Simulation summary

| crystal | space group | case | functional | remark | result | measured |
|---|---|---|---|---|---|---|
| Pb4FeSb6S14 | P21/c | - | RPBE | it relaxed far from the starting structure | a-axis length 4.081 Å; lattice parameter b 21.343 Å; lattice parameter c 17.140 Å; angle between the a and c axes 91.91 ° | - |
| thiospinel CuRh₂S₄ | - | - | LAK | - | longitudinal wave velocity vl 5.27 km/s; transverse sound velocity 2.47 km/s; Debye characteristic temperature 316 K | - |
| spinel sodium molybdate | - | r2SCAN+rVV10 optimized structure | DFT (r2SCAN) | of the electrons alone, at long wavelengths | refractive index (RI) 1.68; optical birefringence 0.000 | refractive index 1.714 |
| L21 Ni₂NbAl | - | - | OFR2 | - | net magnetic moment μ 0.00 μB per atom | - |
| RhPb | P6/mmm | - | r2SCAN-L | - | a-axis length 5.748 Å; lattice parameter c 4.503 Å | a = 5.678, c = 4.428 Å (CoSn type, X-ray diffraction) |
| NaYTe₄O₁₀ | P4₂/nbc, No. 133 | - | DFT-LDA | - | average volume per atom 15.9 A^3/atom | volume 16.82 Å³/atom (298 K, diffraction) |
| Lu5Sn3 | P63/mcm | - | DFT (r2SCAN) | - | E_coh 4.67 eV atom⁻¹ | - |
| Ru2MnGe | Fm-3m | - | HSE06+D3 | - | m_spin(Mn) 3.70 μB | ordered moment 3.8 μB (for Mn, neutron diffraction) |
| MnPSe₃ (manganese phosphorus triselenide) | R3̄, No. 148 | - | PBE+U | - | ΔEf -0.46 eV atom⁻¹ | - |
| CeRhAs | Pnma, No. 62 | - | AM05, Reuss's bound, as under hydrostatic pressure | - | bulk modulus K 78 GPa | bulk modulus 70 GPa (250 K, synchrotron powder XRD in a diamond anvil cell to 2.5 GPa) |
| InBr₃ (indium(III) bromide) | C2/m, No. 12 | - | DFT-LDA | - | ΔEf -0.80 eV atom⁻¹ | formation enthalpy -428.8 kJ/mol (at 298 K) |
| BeAlSiO4(OH) | P21/c | - | PBE+D3 | - | a-axis length 4.647 Å; lattice parameter b 14.356 Å; lattice parameter c 4.797 Å; angle between the a and c axes 100.25 ° | c = 4.633 Å (euclase, monoclinic, single crystal, 300 K, P21/a setting, single-crystal XRD, on the paper's own axes) |
| alpha-diplatinum silicide | - | - | revPBE+D3 | - | average volume per atom 15.0 A^3/atom | volume 15.49 Å³/atom (diffraction) |
| monoclinic Berthollet's salt | - | - | revPBE | - | average volume per atom 21.1 A^3/atom | volume 17.05 Å³/atom (diffraction) |
| rock salt thorium monocarbide | - | - | hybrid DFT (HSE06) | - | average volume per atom 19.2 A^3/atom | - |
| spinel Mn ferrite | - | - | PBE0 | of the electrons alone, at long wavelengths | refractive index (RI) 2.29; optical birefringence 0.000 | refractive index 2.3 (jacobsite, at 589 nm) |
| 211 MAX phase Nb₂AlC | - | - | r2SCAN+rVV10 | - | longitudinal wave velocity vl 7.37 km/s; transverse sound velocity 4.34 km/s; Debye characteristic temperature 586 K | longitudinal speed of sound 7.125 km/s (polycrystal, ultrasonic speeds of sound), transverse speed of sound 4.31 km/s (by ultrasonic pulse echo, on a polycrystal), Debye temperature 540 K (211 MAX phase, calorimetric) |
| CdCl2-type CoCl2 | R-3m | - | MS2 | - | a-axis length 3.560 Å; lattice parameter c 18.444 Å | a = 3.553, c = 17.41 Å (CdCl2 type, 298 K) |
| SrGa2O4 | P21/c | - | HSEsol | - | computed smallest valence-to-conduction band separation at the same k-point 4.96 eV | - |
| Ni2Si | Pnma | - | revPBE+D3 | - | elastic stiffness c33 378 GPa; elastic stiffness c44 73.2 GPa; elastic stiffness c66 84.4 GPa | - |
| Fe3P | I-4 | - | BEEF-vdW | - | ΔEf -0.32 eV atom⁻¹ | formation enthalpy -164 kJ/mol (298 K) |
| Ba₂SmInTe₅ | Cmc2₁, No. 36 | - | r2SCAN+D4 | 4f levels left out | computed E_gap 1.05 eV | - |
| LiMgPO4 | Pnma | - | r2SCAN0 | - | a-axis length 10.060 Å; lattice parameter b 5.855 Å; lattice parameter c 4.650 Å | a = 10.147, b = 5.909, c = 4.692 Å (diffraction, on the paper's own axes) |
| tetragonal silver indium diselenide | - | - | LAK | - | average volume per atom 29.8 A^3/atom | volume 27.00 Å³/atom (diffraction) |